First-principles data

Compound; Symmetry; Case; experiment; Functional; Remark; Result
GaSb₂O₄Br; No. 123; -; -; MACE-MPA-0 (machine-learned potential); -; energy of formation -1.42 eV/atom
YNiO₃; No. 167; at the lattice parameters of LaNiO₃; -; MS1; -; net moment 0.20 μB/atom
LaPdInGa₂; No. 22; -; -; MS-PBEl; -; volume 20.9 Å³/atom
Cs2La2SSe3; P3m1; -; -; r2SCAN; -; energy of formation -2.12 eV/atom
Mo₃Ni; No. 223; -; -; LDA; -; "Poisson's ratio (Hill average) 0.320; longitudinal speed of sound in a polycrystal 6.526 km/s; transverse speed of sound in a polycrystal 3.357 km/s; elastic Debye temperature 466.1 K"
BaCa₃Te₄; No. 221; -; -; HSE06; -; calculated smallest direct gap 2.327 eV
TaAl₄; No. 87; -; -; MACE-MPA-0 (machine-learned potential); -; volume 15.5 Å³/atom
Li₂YLuSeS₃; No. 6; -; -; vdW-DF-cx; -; energy of formation -2.02 eV/atom
Cs₃Rb₂CuSb₂; No. 166; -; -; r2SCAN; -; "lowest optical phonon at the zone centre (negative if imaginary) 32.44 cm⁻¹; mean electronic relative permittivity 6.066; long-wavelength refractive index (mean over directions) 2.463"
Li5AgCu4; Cmmm; -2.25% uniaxial strain along [100]; -; LDA; -; density of states within about 0.2 eV of the Fermi level 0.295 states/eV per atom
Nb2IrPt5; I4/mmm; -3% uniaxial strain along [100]; -; PBEsol; -; "density of states within about 0.2 eV of the Fermi level 0.934 states/eV per atom; energy relative to the unstrained cell 16.79 meV/atom; uniaxial stress, positive in tension -12.43 GPa"
Pt3Au2; P-3m1; +1% biaxial strain in the (11-20) plane; -; EAM (force field); -; volume 16.8 Å³/atom
Mn₂NiAl₃; No. 123; -; -; HSE06; doubtful; volume 14.3 Å³/atom
Hf₂N₂Se; No. 164; -; -; LDA; without LO-TO splitting; top optical phonon 616 cm-1
HgGaBr; No. 156; at the lattice parameters of HgGaCl; -; HSE06; doubtful: the gap is so narrow that the bands may be crossed or inverted; calculated band gap 0.14 eV
Cu2HgSnS4; I-42m; +1.5% biaxial strain in the (001) plane, other dimensions held; unstrained Cu2HgSnS4 (I-42m): optical gap 0.9 eV (at an unstated temperature); HSE06; -; calculated band gap 0.74 eV
Ni3In2Ge; P6/mmm; -2.4% biaxial strain in the (11-20) plane, other dimensions held; -; PBEsol; -; "density of states within about 0.2 eV of the Fermi level 0.534 states/eV per atom; energy relative to the unstrained cell 17.66 meV/atom; mean in-plane stress, positive in tension -7.899 GPa"
V₅Mo; No. 164; +1.2% biaxial strain parallel to (0001); -; HSE06; -; volume 13.5 Å³/atom
Cd₄ZnSe₅; No. 119; -; -; rev-vdW-DF2; -; mean electron mass 0.05 m_e
Cd₃Hg₂Zn₃S₈; No. 156; at 4.5 gigapascals; -; r2SCAN+SOC; -; volume 21.8 Å³/atom
gamma-TeO₂; No. 19; sheared by +1.5% between the [010] and [001] axes; unstrained TeO2 (P41212): static permittivity 23.4 (single crystal, 298 K); PBEsol; -; static permittivity 17.5
Ti₄SnC₂Se; No. 187; -; -; HSE06; -; calculated band gap 0.00 eV
RuAl₇; No. 2; -; -; r2SCAN; -; "density 4.005 g/cm³; mean distance to the nearest neighbour 2.684 Å; lattice constant a 4.755 Å; lattice constant b 4.887 Å; lattice constant c 5.493 Å; mean distance from the Ru site to its 12 nearest neighbours 2.742 Å"
Rb2H2S; C2/c; -; -; r2SCAN; -; "lowest optical phonon at the zone centre (negative if imaginary) 16.58 cm⁻¹; mean electronic relative permittivity 3.116; long-wavelength refractive index (mean over directions) 1.765"
Ba2Ag2SeTeCl2; P4mm; -; -; r2SCAN; -; volume 28.1 Å³/atom
Sr₂AuAs; No. 166; -; -; HSE06; -; "calculated smallest direct gap 0.903 eV; hole mass (harmonic mean over directions) 0.277 m_e"
LaMnBiO₆; No. 149; -; -; PET-OMat-S (machine-learned potential); not the ground state; bulk modulus 122 GPa
MnNi₂; No. 227; -; -; r2SCAN; not the ground state; energy of formation -0.16 eV/atom
SrAu₅; No. 191; -; -; r2SCAN; doubtful; density of states within about 0.2 eV of the Fermi level 0.386 states/eV per atom
CdZn₃S₂Se₂; No. 160; -; -; PBEsol; doubtful; "mean electronic relative permittivity 6.970; long-wavelength refractive index (mean over directions) 2.640"
half-Heusler LuNiSb; F-43m; at 2 GPa; LuNiSb (F-43m) at ambient pressure: volume 20.04 Å³/atom (diffraction); PET-OMAD-S (machine-learned potential); -; volume 19.5 Å³/atom
B₃As₂Sb; No. 156; -2.25% biaxial strain parallel to (10-10); -; TASK; -; calculated band gap 0.73 eV